Formula & Symmetry & Case & Functional & Remark & Result & lab value \\
\hline
Nb5Te4 & I4/m & -0.5% biaxial strain in the (001) plane & DFT-r2SCAN & - & volume per atom 22.0 Å^3/atom & unstrained Nb5Te4 (I4/m): volume = 21.63 Å³/atom (diffraction) \\
strontium peroxide & I4/mmm & under 9 GPa & PET-OMAD-S (machine-learned potential) & - & volume per atom 12.5 Å^3/atom & SrO2 (I4/mmm) at ambient pressure: volume = 13.76 Å³/atom (diffraction) \\
Hf-Pd-Cu compound HfPdCu & I4mm & (110)-plane biaxial strain: -1.5%, cell clamped out of plane & MVS & - & density of states within about 0.2 eV of the Fermi energy 0.358 states/eV per atom; average Fermi velocity 5.242 10⁵ m/s & - \\
rhombohedral antimony(III) selenide & R-3m & - & rVV10 & - & calculated band gap Eg 0.00 eV & Sb2Se3 (phase not stated): band gap = 1.2 eV (direct, approximate value) \\
HfNbCGe & P-3m1 & lattice fixed to that of HfNbCSn & PBEsol+DMFT & - & largest lasting magnetic moment of any d shell in the paramagnetic regime 0.083 μ_B; largest instantaneous d-shell moment m_inst 1.698 μ_B; quasiparticle mass enhancement factor m*/mb 1.043 & - \\
Sn3Ge12Pb & P3m1 & - & MACE-MPA-0 (machine-learned potential) & without LO-TO splitting & top zone-centre optical mode 250 cm⁻¹ & - \\
Ir-Co-Ag-Al compound IrCo2AgAl4 & C2/m & chemically ordered, R-3m & DFT-HSE06 & - & calculated band gap Eg 0.00 eV & - \\
MgCd2Te3 (magnesium cadmium telluride) & C2 & shear strain of +4.5% between the [100] and [010] directions & DFT-PBEsol & - & mean nearest-neighbor separation 2.818 Å; shortest Te–neighbor distance in the first coordination shell 2.804 Å; maximum first-shell Te–neighbour separation r_max 2.849 Å & - \\
Sr2Sb2O2Se3 & C2/m & - & DFT-PBEsol & - & calculated smallest direct gap 0.682 eV & Sr2Sb2O2Se3 (P21/c): band gap = 1.72 eV (powder, diffuse reflectance) \\
Ta2MoTe6 (tantalum molybdenum telluride) & P-6m2 & - & r2SCAN+rVV10 & - & density of states within about 0.2 eV of the Fermi energy 0.567 states/eV per atom & - \\
VTiMoS6 (vanadium titanium molybdenum sulfide) & P3m1 & - & rVV10 & - & volume per atom 18.6 Å^3/atom & - \\
Rb2SnH5F & I4mm & under uniaxial strain of +2.25% in the [100] direction & DFT-r2SCAN & - & onset of the high-absorption region (α ≥ 10/μm) 5.010 eV; spectral reflectance at 589 nm 7.239 %; 589 nm refractive index 1.736; 589 nm extinction coefficient 0.000; 193 nm refractive index 2.224; 193 nm extinction coefficient 0.817 & - \\
VTaS4 (vanadium tantalum sulfide) & Pnc2 & - & MACE-MPA-0 (machine-learned potential) & - & volume per atom 19.0 Å^3/atom & - \\
CsBiSe2 (cesium bismuth selenide) & R3m & - & RPA@r2SCAN & doubtful: it includes the strain energy of another functional's geometry & ΔEf -0.88 eV/atom & - \\
W3MoO12 (tungsten molybdenum oxide) & Pmm2 & ε_biax = -0.5% in the (010) plane & HSE06@PBE & - & calculated smallest direct gap 2.001 eV & - \\
C18Br6 & Fdd2 & - & HSE06+D3(BJ) & - & calculated smallest direct gap 2.265 eV & - \\
Cd7S2Se2Te3 & R3m & - & PET-OMat-S+D3(BJ) (machine-learned potential) & - & ΔEf -0.47 eV/atom & - \\
PbZn2O3 (lead zinc oxide) & Immm & - & TASK & - & hole conductivity effective mass (directional harmonic mean) 0.963 m0 & - \\
RuCo5Cu2 & P-6m2 & - & MACE-MPA-0 (machine-learned potential) & - & wavenumber of the lowest-lying optical phonon at the Brillouin zone centre (negative if imaginary) 49.15 cm⁻¹ & - \\
Sc2Rh4ZnPb & R-3m & - & DFT-r2SCAN & - & volume per atom 15.9 Å^3/atom & - \\
BeMg3S4 (beryllium magnesium sulfide) & I-42m & - & DFT-PBEsol & - & compression modulus 66 GPa & - \\
CsCaBiBr6 & P-31c & - & PET-MAD-S 1.6 (machine-learned potential) & - & volume per atom 43.4 Å^3/atom & - \\
Fe2PtNi9 & Cmmm & - & DFT-PBEsol & - & volume per atom 11.0 Å^3/atom & - \\
KH2PO3S & Cm & - & DFT-r2SCAN & - & ΔEf -1.66 eV/atom & - \\
Ti-Sn compound Ti7Sn & I4/mmm & - & DFT-PBEsol & - & density of states within about 0.2 eV of the Fermi energy 1.451 states/eV per atom; spin polarization P close to the Fermi level -1.74 %; G_VRH 25.21 GPa; E_Hill 70.33 GPa; elastic constant C11 151.8 GPa; elastic constant C12 79.25 GPa & - \\
La2PtAs2 (lanthanum platinum arsenide) & P63/mmc & ε_biax = -3% in the (0001) plane & DFT-PBEsol & - & density of states within about 0.2 eV of the Fermi energy 0.345 states/eV per atom; strain energy per atom 24.61 meV/atom; mean in-plane stress σ∥ (positive = tensile) -5.359 GPa & - \\
NiAlCl6 (nickel aluminum chloride) & C2/m & ε_biax = +3% in the (100) plane & rev-vdW-DF2 & - & magnetic moment 0.12 μB per atom & - \\
Cd3Zn2Se3Te2 & R3m & under 4 GPa & DFT-PBEsol & - & density of states within about 0.2 eV of the Fermi energy 0.274 states/eV per atom & - \\
In6GaP7 (indium gallium phosphide) & R3 & - & DFT-r2SCAN & - & lattice parameter a 10.92 Å; unit-cell edge length c 10.12 Å; density ρ 4.648 g/cc; mean nearest-neighbor separation 2.488 Å & - \\
Co-Zn compound Co3Zn4 & R-3m & - & PBEsol+DMFT & - & calculated band gap Eg 0.00 eV & - \\
Ca2H3Br & P-3m1 & +0.8% uniaxial strain along [0001] & DFT (LDA) & - & volume per atom 13.9 Å^3/atom & - \\
Li4UO5 & I4/m & - & r2SCAN+rVV10+SOC & - & calculated band gap Eg 1.94 eV & - \\